CoMoF6 [R-3], (01-12) surface, ending in half a plane of F over 2 F and CoMo, from the bulk band edges by r²SCAN+U -> E$_{vac}$ − E$_{CBM}$ 5.98 eV
cubic SrTiO$_{3}$ [No. 221], (210) slab, half a layer of SrO termination above TiO$_{2}$, from the bulk band edges by hybrid DFT (HSE06) -> E$_{vac}$ − E$_{CBM}$ 3.23 eV [measured: SrTiO3 (perovskite, Pm-3m): electron affinity 4.1 eV (single crystal)]
Ag2 In2 S3 Se1 [No. 5], (110) slab, Se termination above In, from the bulk band edges by r²SCAN+rVV10 -> E$_{vac}$ − E$_{CBM}$ 5.02 eV
Al1 As1 Ga2 Te3 [No. 8], (010) slab, Al1 As1 Ga2 Te3 termination above Al1 As1 Ga2 Te3, from the bulk band edges by r²SCAN+rVV10 -> E$_{vac}$ − E$_{CBM}$ 4.19 eV
Cr1 O6 W1 Y1 [No. 33], (210) slab, O (out of 7 O) termination above 3 O, O, YW, Cr, CrW, 6 O (out of 7 O) and O, from the bulk band edges by hybrid DFT (HSE06) -> E$_{vac}$ − E$_{CBM}$ 3.45 eV
Cu3 O1 P1 Se3 [No. 8], (001) slab, half a layer of Cu termination above 2 Se, from the bulk band edges by hybrid DFT (HSE06) -> E$_{vac}$ − E$_{CBM}$ 3.52 eV
beta-BiFeO$_{3}$ [No. 62], (010) slab, half a layer of BiO termination above O, from the bulk band edges by hybrid DFT (HSE06) -> E$_{vac}$ − E$_{CBM}$ 2.79 eV
K2 Se3 Sn1 [No. 2], (110) slab, K termination above Se, from the bulk band edges by r²SCAN+rVV10 -> E$_{vac}$ − E$_{CBM}$ 2.87 eV
Ba2 Ga1 Te5 Y1 [No. 36], (010) slab, YTe termination above Te, from the bulk band edges by hybrid DFT (HSE06) -> E$_{vac}$ − E$_{CBM}$ 4.21 eV
Bi1 In1 Se2 [No. 160], (01$\bar{1}$2) slab, half a layer of In termination above Se, from the bulk band edges by hybrid DFT (HSE06) -> E$_{vac}$ − E$_{CBM}$ 3.74 eV
Cu2 Na2 O11 Si4 [No. 2], (001) slab, O termination above Cu, from the bulk band edges by hybrid DFT (HSE06) -> E$_{vac}$ − E$_{CBM}$ 3.06 eV
Ba4 Hf1 O12 Ru3 [No. 166], (10$\bar{1}$1) slab, half a layer of Hf termination above Ba, from the bulk band edges by hybrid DFT (HSE06) -> E$_{vac}$ − E$_{CBM}$ 3.12 eV
Al1 Cu2 Ga1 Te4 [No. 121], (101) slab, half a layer of Ga termination above Te, from the bulk band edges by hybrid DFT (HSE06) -> E$_{vac}$ − E$_{CBM}$ 4.31 eV
B1 Ba1 Bi1 S4 [No. 12], (20$\bar{1}$) slab, Ba termination above S, from the bulk band edges by DFT (r2SCAN) -> E$_{vac}$ − E$_{CBM}$ 2.83 eV
Mg1 O2 V1 [No. 166], (10$\bar{1}$10) slab, O termination above MgV, from the bulk band edges by r²SCAN+U -> E$_{vac}$ − E$_{CBM}$ 1.83 eV
As2 Ba1 Co2 O8 [No. 148], (01$\bar{1}$2) slab, O termination above Co, from the bulk band edges by r²SCAN+U -> E$_{vac}$ − E$_{CBM}$ 3.32 eV